crystal, space group, case, observed, theory, remark, result
monoclinic Bi₂TaNbO₈, No. 6, -, -, PBE0@PBE, -, computed smallest direct gap 4.746 eV
hexagonal cadmium(II) sulfide, No. 186, -, CdS (F-43m): volume = 24.81 Å³/atom (diffraction), DFT (r2SCAN), -, volume per atom 25.4 Å³/atom
orthorhombic B₃N₂P, No. 44, +4.5% shear strain between [001] and [100], -, DFT (PBE), -, ΔE vs. the undeformed cell 13.10 meV/atom; σ_shear 11.94 GPa
tetragonal Hf₂Pd, No. 139, -, volume = 19.48 Å³/atom (diffraction), DFT (r2SCAN), -, volume per atom 19.2 Å³/atom
H₄NF Ih, -, +1% biaxial strain in the (0001) plane, -, DFT (r2SCAN), -, static dielectric constant ε_0 4.1
triclinic ScNb₂VB₄, No. 1, P1 order with 59% unlike pairs, -, SevenNet-0 (machine-learned potential), -, transverse acoustic velocity v_T in polycrystalline form 3.637 km/s; Debye temperature derived from elastic moduli 541.1 K
rhombohedral ordered Si₃.₅Ge₁.₅C₂, No. 160, at 1.5 GPa, -, SCAN, -, density of electronic states g(E) within roughly 0.4 eV on either side of the Fermi level 0.234 states/eV per atom
alpha-disodium molybdate, -, "+1% uniaxial strain along [001], other dimensions held", "unstrained Na2MoO4 (Fd-3m): optical gap = 4.57 eV (absorption edge from [F(R)hv]^2 plot, UV-Vis diffuse reflectance)", HSE06@PBE, -, computed bandgap energy 6.32 eV
orthorhombic Sc₂GaAl₂As₅, No. 44, -, -, DFT (LDA), -, formation energy -0.57 eV atom⁻¹
Pb2HfRuO6, I4/m, +1.2% biaxial strain in the (110) plane, -, CHGNet 0.3.0 (machine-learned potential), -, ΔE vs. the undeformed cell 2.718 meV/atom; average in-plane stress (σ_xx + σ_yy)/2 (tensile > 0) 2.816 GPa
MoSTe, R3m, +3.6% biaxial strain in the (0001) plane, -, PET-OMat-S+D3(BJ) (machine-learned potential), -, volume per atom 21.2 Å³/atom
hexagonal Nb₅N₆, No. 193, -, -, optB88-vdW, doubtful: it includes the strain energy of another functional's geometry, formation energy -1.32 eV atom⁻¹
Cs2NaInI6, P4/mmm, at 1 GPa, -, DFT (PBEsol), -, volume per atom 40.8 Å³/atom
cubic lanthanum titanium trioxide, -, at 4 GPa, -, PBEsol+SOC, -, density of electronic states g(E) within roughly 0.2 eV on either side of the Fermi level 0.387 states/eV per atom
tetragonal strontium titanium oxide, No. 127, -, "SrTiO3 (perovskite, Pm-3m): smallest direct gap = 3.75 eV (ellipsometry)", GW (G0W0 from PBE), -, computed smallest direct gap 3.387 eV
monoclinic TiVGeSi₃, No. 5, -, -, DFT (LDA), doubtful: it includes the strain energy of another functional's geometry, formation energy -0.51 eV atom⁻¹
yavapaiite-type BaGeP₂O₈, -, -, "volume = 12.95 Å³/atom (293 K, diffraction)", MACE-MPA-0 (machine-learned potential), -, volume per atom 13.8 Å³/atom
cubic Pb₂HfNbO₆, No. 225, -, -, DFT (r2SCAN), -, crystallographic density D_x 9.491 g cm⁻³; average distance from each atom to its closest neighbor 2.198 Å; a-axis lattice constant 8.179 Å; ⟨d⟩ from the Nb site to its 6 NNs 2.017 Å
rhombohedral Cd₅Sn, No. 155, -1% biaxial strain in the (0001) plane, -, DFT (PBEsol), -, volume per atom 21.6 Å³/atom
tetragonal NaMnAs, No. 129, -, volume = 20.87 Å³/atom (diffraction), DFT (r2SCAN), -, volume per atom 20.5 Å³/atom
orthorhombic PbSnSTe, No. 59, +2.4% uniaxial strain along [001], -, PET-OMat-S (machine-learned potential), without LO-TO splitting, highest Γ-point phonon frequency 157 cm-1
rhombohedral Fe₂CuNi, No. 166, -, -, SevenNet-0 (machine-learned potential), without LO-TO splitting, highest Γ-point phonon frequency 263 cm-1
tetragonal ordered NiSe₀.₂₅Te₀.₇₅, No. 99, -, -, DFT (LDA), -, computed bandgap energy 0.00 eV
rhombohedral In₂Ga₂AlP₅, No. 160, -, -, MACE-MPA-0 (machine-learned potential), without LO-TO splitting, highest Γ-point phonon frequency 421 cm-1